Simulation summary

CN2Na2 (C2/m, monoclinic) by r²SCAN → mean atomic volume 13 Å³ per atom
B7Fe8Li16MnO32 (C2, monoclinic) by HSE06 → mean atomic volume 10 Å³ per atom
N4SrTh3 (P63/mmc, hexagonal), spin polarization neglected by r²SCAN → mean atomic volume 18 Å³ per atom
Al31AuO48 (R3, rhombohedral) by r²SCAN → mean atomic volume 9 Å³ per atom
BCo3GaGd (P6/mmm, hexagonal) by r²SCAN → mean atomic volume 13 Å³ per atom
AuBa2Bi (Fm-3m, cubic) by r2SCAN+rVV10 → mean atomic volume 35 Å³ per atom
BaO7Si2Zn2 (Cmcm, orthorhombic) by r2SCAN+rVV10 → mean atomic volume 14 Å³ per atom [experiment: BaO7Si2Zn2 (Cmc21): volume = 13.93 Å³/atom (diffraction)]
Cu2ZnSiTe3S (Cm) by HSE06 → mean atomic volume 25 Å³ per atom
C4InTi3 (Pm-3m, cubic) by r²SCAN → mean atomic volume 11 Å³ per atom
A15 Nb3Sn by r²SCAN → mean atomic volume 19 Å³ per atom [experiment: volume = 18.42 Å³/atom (diffraction)]
AsCaPPd2 (I4/mmm, tetragonal) by r²SCAN → mean atomic volume 18 Å³ per atom
cubic KO3Ta by r2SCANh → mean atomic volume 13 Å³ per atom [experiment: volume = 12.69 Å³/atom (298 K, diffraction)]
BiTe3Y (R3m, rhombohedral) by r2SCAN+rVV10 → mean atomic volume 35 Å³ per atom
Ag2GaInSe4 (I-4, tetragonal) by r²SCAN → mean atomic volume 26 Å³ per atom
H4Sn (C2/c, monoclinic) by rev-vdW-DF2 → mean atomic volume 16 Å³ per atom
CoRh2Se4 (C2/m) by r²SCAN → mean atomic volume 19 Å³ per atom
tau-boride B6Ni21Sb2 by r²SCAN → mean atomic volume 10 Å³ per atom [experiment: volume = 10.22 Å³/atom (diffraction)]
AlSi31O64 (C2) by r²SCAN → mean atomic volume 14 Å³ per atom
Cu2MgGeSe4 (Pmn21) by HSE06 → mean atomic volume 23 Å³ per atom
Gd3OSn (Pm-3m, cubic) by r2SCAN+rVV10 → mean atomic volume 22 Å³ per atom
Nd2(C4H4O4)2(C2O4)·2H2O (P-1, triclinic) by r2SCAN+rVV10 → mean atomic volume 10 Å³ per atom [experiment: volume = 10.14 Å³/atom (291 K, diffraction)]
GeIn3O6 (R-3, rhombohedral) by r²SCAN → mean atomic volume 13 Å³ per atom
Lu8O24SbY7 (P-3m1, trigonal) by r2SCAN0 → mean atomic volume 15 Å³ per atom
Al2LaPd2 (P4/nmm, tetragonal) by r²SCAN → mean atomic volume 20 Å³ per atom